DFT results

formula & symmetry & observed & method & result \\
\hline
orthorhombic CaBr$_{2}$ & - & a = 6.584, b = 6.871, c = 4.342 Å (diffraction, on the paper's own axes) & vdW-DF-cx & unit-cell parameter a 6.486 Å; b-axis lattice constant 6.895 Å; cell length c 4.290 Å \\
KV4O10 & Cmcm & a = 3.678, b = 11.612, c = 18.633 Å (diffraction, on the paper's own axes) & SCAN & unit-cell parameter a 3.638 Å; b-axis lattice constant 11.472 Å; cell length c 18.860 Å \\
Ce$_{15}$B$_{8}$N$_{25}$ & R-3c & a = 14.5, c = 21.155 Å (diffraction) & revPBE & unit-cell parameter a 14.233 Å; cell length c 20.999 Å \\
LaIr$_{3}$ & R-3m & a = 5.32, c = 26.34 Å (rhombohedral PuNi3 type, hexagonal setting, diffraction) & r²SCAN+D4 & unit-cell parameter a 5.370 Å; cell length c 26.488 Å \\
Ni$_{2}$ZrAl & Fm-3m & a = 6.123 Å (Cu2MnAl type) & r²SCANh & unit-cell parameter a 6.075 Å \\
alpha-Co & P6$_{3}$/mmc & a = 2.507, c = 4.069 Å (α, hP2, 298 K) & r²SCAN+D4 & unit-cell parameter a 2.465 Å; cell length c 4.005 Å \\
Ag$_{7}$AsS$_{6}$ & P2$_{1}$3 & a = 10.475 Å (diffraction) & optB88-vdW & unit-cell parameter a 10.561 Å \\
pyrochlore Y$_{2}$Ti$_{2}$O$_{7}$ & - & a = 10.089 Å (powder X-ray diffraction) & LDA & unit-cell parameter a 9.959 Å \\
zinc-blende GaN & F-43m & a = 4.52 Å (3C, 298 K) & vdW-DF3-opt2 & unit-cell parameter a 4.526 Å \\
wurtzite MgTe & - & a = 4.54, c = 7.39 Å (wurtzite, 298 K) & r²SCAN+D4 & unit-cell parameter a 4.561 Å; cell length c 7.427 Å \\
BiMn$_{2}$O$_{5}$ & Pbam & a = 7.54, b = 8.534, c = 5.766 Å (diffraction, on the paper's own axes) & r²SCAN & unit-cell parameter a 7.537 Å; b-axis lattice constant 8.551 Å; cell length c 5.734 Å \\
B11 TiAg & - & a = 2.903 Å & r²SCAN0 & unit-cell parameter a 2.892 Å; cell length c 8.167 Å \\